Pb4Fe3O8F in P4/mmm (at 3 GPa) was studied in AM05, where its net spin moment equals 0.75 μ_B/atom.

Sn₃V₂Te₁₀ in C2/m, #12 was studied in HSEsol, where its net spin moment equals 0.23 μ_B/atom.

HfV₃SSe₇ in Cm, #8 was studied in r2SCAN+rVV10, where its net spin moment equals 0.27 μ_B/atom.

ZnPd₂Fe in I4/mmm, #139 (+−+− spin arrangement) was studied in rVV10, where its net spin moment equals 0.00 μ_B/atom.

Within mBEEF, Pt₂VS₆ in R3̄, #148 (magnetic ordering: ferromagnetic) is found to have a net spin moment of 0.13 μ_B/atom.

Within r2SCAN, ZrSnMoO6 in Cm is found to have a net spin moment of 0.22 μ_B/atom.

Zn₁₁Mn₃ in Immm, #71 (-3% equibiaxial strain in (001)) was studied in optPBE-vdW, where its net spin moment equals 0.54 μ_B/atom.

Within LDA, 1T-VSe2 in P-3m1 is found to have a net spin moment of 0.15 μ_B/atom.

Mn₄N (tetramanganese nitride) in Pm3̄m, #221 (+3% equibiaxial strain in (110)) was studied in PBEsol (remark: doubtful: the run may have ended in a false, metastable or unconverged electronic or spin state), where its net spin moment equals 0.26 μ_B/atom. Experimentally, unstrained Mn4N (Pm-3m) has a saturation moment per atom of 0.22 μB.

PdMnFe₂ in Fm3̄m, #225 (at a pressure of 10 GPa) was studied in r2SCAN, where its net spin moment equals 2.46 μ_B/atom.

Fe₂VC in Pna2₁, #33 (uniaxial strain ε = -2.25% along [100]) was studied in PBEsol, where its net spin moment equals 0.29 μ_B/atom.

Within vdW-DF-C09, MnLa₂BaS₅ in I4/mcm, #140 (magnetic ordering: ferromagnetic) is found to have a net spin moment of 0.56 μ_B/atom.